Computed values

Task: estimate the HSE06+D3 result for Lu2Po2Te [R-3m].
Answer: theoretical Eg 0.83 eV

Task: estimate the r2SCAN+U result for Mo2O3 [Fddd].
Answer: theoretical Eg 3.35 eV

Task: estimate the PBEsol result for Th5Pb2O12 [C2/m, No. 12].
Answer: theoretical Eg 2.80 eV

Task: estimate the r2SCAN+U result for BaCo3Al2O7 [Cm].
Answer: theoretical Eg 2.45 eV

Q: What does GW (G0W0@r2SCAN) give for Zr3N2Se2Br2 [P-3m1, No. 164] (start: r²SCAN)?
A: The theoretical Eg is 1.13 eV.

Q: What does r2SCAN give for Be4TiZr [F-43m, No. 216] (NM calculation)?
A: The theoretical Eg is 0.00 eV.

Task: estimate the HSE06 result for Co2NaO4H [P-3m1, No. 164].
Answer: theoretical Eg 4.05 eV

Q: What does HSE06 give for InCsBr2 [Amm2, No. 38]?
A: The theoretical Eg is 3.48 eV.

Task: estimate the r2SCAN result for Ti5Cu4As4 [I4/m].
Answer: theoretical Eg 0.00 eV

Task: estimate the HSE06 result for Zr2TiGeO8 [I-42m].
Answer: theoretical Eg 3.97 eV

Task: estimate the HSE06 result for BeCdS2 [F-43m, No. 216].
Answer: theoretical Eg 2.72 eV

Task: estimate the HSE06 with spin-orbit coupling result for Y4CO2Se2 [R-3m, No. 166].
Answer: theoretical Eg 1.16 eV

Q: What does r2SCAN give for Ti3Li4O8 [C2, No. 5]?
A: The theoretical Eg is 2.54 eV.

Task: estimate the r2SCAN result for Rh4Ca2GeSb [Pmn21, No. 31].
Answer: theoretical Eg 0.00 eV

Q: What does HSE06 give for natisite-type TiLi2SiO5?
A: The theoretical Eg is 5.27 eV.

Q: What does r2SCAN give for CrCuSrF7 [C2/c, No. 15]?
A: The theoretical Eg is 1.25 eV.

Task: estimate the HSE06 result for Bi2Ag3Cs3 [P-3m1, No. 164].
Answer: theoretical Eg 1.67 eV

Q: What does HSE06 give for KNaPdH2 [P4/nmm]?
A: The theoretical Eg is 0.76 eV.

Task: estimate the HSE06 result for Pb2(BO3)Br [P321].
Answer: theoretical Eg 4.26 eV
Experimentally, it has a band gap of 3.33 eV (UV absorption edge).

Q: What does r2SCAN give for Ca2YRuO6 [P21]?
A: The theoretical Eg is 1.44 eV.

Q: What does HSE06 give for Li3P2O2N3 [Cmc21, No. 36]?
A: The theoretical Eg is 7.14 eV.

Task: estimate the r2SCAN result for Mn2CoNi [P4/mmm].
Answer: theoretical Eg 0.00 eV

Task: estimate the HSE06 result for HgAuCs [Imm2, No. 44].
Answer: theoretical Eg 0.00 eV

Q: What does DD-RSH-CAM give for CaO2 [Immm, No. 71]?
A: The theoretical Eg is 6.63 eV.

Q: What does HSE06 give for 6H-PbI2?
A: The theoretical Eg is 2.94 eV.
Experiment gives PbI2 (hexagonal, P-3m1) a band gap of 2.3 eV (300 K, direct).

Task: estimate the r2SCAN+D4 result for BBr3 [P63/m].
Answer: theoretical Eg 4.10 eV

Q: What does r2SCAN+rVV10 give for Fe3GeO6 [R3, No. 146]?
A: The theoretical Eg is 0.13 eV.

Q: What does HSE06 give for Ni3Cs2Se4 [Fmmm, No. 69]?
A: The theoretical Eg is 1.96 eV.

Q: What does r2SCAN+U give for TiAlAc2O6 [I4/mmm, No. 139]?
A: The theoretical Eg is 1.45 eV.

Task: estimate the PBE0 result for CaSiF6 [R-3].
Answer: theoretical Eg 10.51 eV

Q: What does HSE06 give for ZrGeTe4 [Cmc21]?
A: The theoretical Eg is 0.75 eV.
In the lab, ZrGeTe4 (Cmc21) shows an optical gap of 0.5 eV (roughly, an indirect gap, at room temperature, from a Tauc plot, on bulk flakes).

Task: estimate the r2SCAN result for ScNa2F5 [Cmcm, No. 63].
Answer: theoretical Eg 7.36 eV